Calculated properties

## tetragonal TaMoCo5Ni (space group P4/mmm, #123)
r2SCAN+rVV10 results
net spin moment: 0.2 μ_B/atom

## orthorhombic RuCo4Ir3 (space group Pmmm, #47)
MS0 results
net spin moment: 0.6 μ_B/atom

## orthorhombic USSe (space group Pnma, #62), +1% [100] uniaxial strain
GGA-PBEsol results
net spin moment: 0.7 μ_B/atom
experiment: unstrained USSe (Pnma): saturation moment per atom 0.3633 μB (2 K, SQUID magnetometry)

## cubic Ru6CoCu (space group Pm-3, #200)
r²SCAN results
remark: doubtful
net spin moment: 0.3 μ_B/atom

## tetragonal Ba2RuZnO6 (space group I4/mmm, #139), constrained to the Sr2RuZnO6 lattice
HSE results
net spin moment: 0.2 μ_B/atom

## orthorhombic FePd3 (space group Pmmn, #59), ferromagnetic alignment
GGA-PBEsol results
net spin moment: 1.1 μ_B/atom
experiment: FePd3 (Cu3Au type, Pm-3m): saturation moment per atom 1 μB (approximate value)

## orthorhombic Fe4Ni5Pt (space group Amm2, #38)
r²SCAN results
net spin moment: 1.5 μ_B/atom

## Mn3NbZn8 (space group P3m1), at 15 GPa
r²SCAN results
net spin moment: 0.7 μ_B/atom

## tetragonal europium oxybromide (space group P4/nmm, #129), +2.4% [001] uniaxial strain
rev-vdW-DF2 results
net spin moment: 2.0 μ_B/atom

## monoclinic Ti2VS3Se3 (space group Cm, #8), constrained to the Mo2VS3Se3 lattice
rev-vdW-DF2 results
net spin moment: 0.1 μ_B/atom

## trigonal MnTiSb2 (space group P-3m1, #164), constrained to the MnHfSb2 lattice
SCAN results
net spin moment: 1.2 μ_B/atom

## tetragonal K2NiCl5 (space group I4mm, #107), constrained to the Rb2NiCl5 lattice
mTASK results
net spin moment: 0.1 μ_B/atom

## cubic MnCoZn6 (space group Fm-3m, #225)
GGA-PBEsol results
net spin moment: 0.4 μ_B/atom

## CrTe2 (space group Pnnm)
v2-sregTM results
remark: not the ground state
net spin moment: 0.0 μ_B/atom
experiment: CrTe2 (P-3m1): saturation moment per atom 0.5667 μB

## trigonal Hf3VSe7Te (space group P3m1, #156)
rev-vdW-DF2+SOC results
net spin moment: 0.1 μ_B/atom

## cubic cesium hexafluoroiridate(IV) (space group Fm-3m, #225), +3% equibiaxial strain in (111)
GGA-PBEsol results
net spin moment: 0.1 μ_B/atom

## monoclinic Ca2ScMoO6 (space group C2/m, #12)
GGA-PBEsol results
remark: doubtful
net spin moment: 0.0 μ_B/atom

## MnCdAl2 (space group I4/mmm), on the lattice of MnGaAl2
r²SCAN results
net spin moment: 0.5 μ_B/atom

## orthorhombic FeCo (space group Pnma, #62)
r²SCAN results
net spin moment: 2.3 μ_B/atom
experiment: FeCo (Pm-3m): saturation moment per atom 2.42 μB (ordered alloy)

## monoclinic Li4NiBiO6 (space group C2/c, #15)
PBE+U results
net spin moment: 0.1 μ_B/atom

## tetragonal BaMn2Al2 (space group I4/mmm, #139)
GGA-PBEsol results
net spin moment: 0.0 μ_B/atom

## inverse Heusler Mn2CoAl, shear strain of +1.8% between the [110] and [001] directions
r²SCAN results
net spin moment: 2.0 μ_B/atom
experiment: unstrained Mn2CoAl (F-43m): saturation moment per atom 0.515 μB (polycrystal, 5 K, SQUID VSM magnetisation)

## Ni3FePt4 (space group P4/mmm)
GGA-PBEsol results
net spin moment: 0.8 μ_B/atom

## Fe3PtNi2 (space group P3m1)
GGA-PBEsol results
net spin moment: 1.6 μ_B/atom

## hexagonal NdZnAl (space group P-62m, #189)
BEEF-vdW results
net spin moment: 1.3 μ_B/atom

## tetragonal ordered Mg0.5Cd0.5CoNiIn (space group P-4m2, #115), at 4 GPa
MS-PBEl results
net spin moment: 0.3 μ_B/atom

## tetragonal CoSnNi6 (space group P4/mmm, #123)
WC results
net spin moment: 0.5 μ_B/atom

## orthorhombic CaFeSi2 (space group Cmcm, #63), at 7.5 GPa
GGA-PBEsol results
net spin moment: 0.0 μ_B/atom

## hexagonal PtCo7 (space group P-6m2, #187)
r²SCAN results
net spin moment: 1.6 μ_B/atom

## rhombohedral CsCrTe2 (space group R3m, #160), +1% equibiaxial strain in (0001)
PBEsol+SOC results
net spin moment: 0.8 μ_B/atom

## D019 Fe3Ga, +1.5% equibiaxial strain in (0001)
GGA-PBEsol results
net spin moment: 1.6 μ_B/atom

## tetragonal Fe4Co3 (space group I4/mmm, #139), at 4 GPa
GGA-PBEsol results
net spin moment: 2.2 μ_B/atom